DFT results

- PtPdFe2Mn2 [P2/m]: vdW-DF-cx (remark: not the ground state) magnetization M 2.21 μB per atom
- L12-ordered Fe3Pt: WC magnetization M 2.11 μB per atom; vs experiment: saturation moment per atom 2.15 μB
- AlCo2Fe2 [R-3m]: DFT-r2SCAN magnetization M 1.70 μB per atom
- M'-TaGdO4, applied [010]–[100] shear of +3%: PBEsol+U magnetization M 1.17 μB per atom; vs experiment: unstrained TaGdO4 (C2/c): saturation moment per atom 1.147 μB (powder, saturating magnetisation at 2 K and 9 T)
- SnNiF6 [R-3], under an applied pressure of 5 GPa: MS-PBEl magnetization M 0.25 μB per atom
- FeInB2O6 [R-3], +2% [11-20] uniaxial strain: DFT-HSE06 (remark: not the ground state) magnetization M 0.50 μB per atom
- Fe4RuTa [F-43m]: DFT-PBEsol (remark: doubtful) magnetization M 0.98 μB per atom
- NaMoCl6 [R-3]: DFT (LDA) magnetization M 0.13 μB per atom
- BaCo2Sn2 [I4/mmm]: r2SCAN+rVV10 magnetization M 0.59 μB per atom
- Fe3N2 [I4/mmm], uniaxial strain ∥ [100]: +1.5%, transverse dimensions constant: DFT-HSE06 (remark: not the ground state) magnetization M 0.00 μB per atom
- AlCoRhZr [F-43m]: DFT-r2SCAN (remark: not the ground state) magnetization M 0.25 μB per atom
- TaFeF6 [Fm-3m], +2% [001] uniaxial strain: TM magnetization M 0.38 μB per atom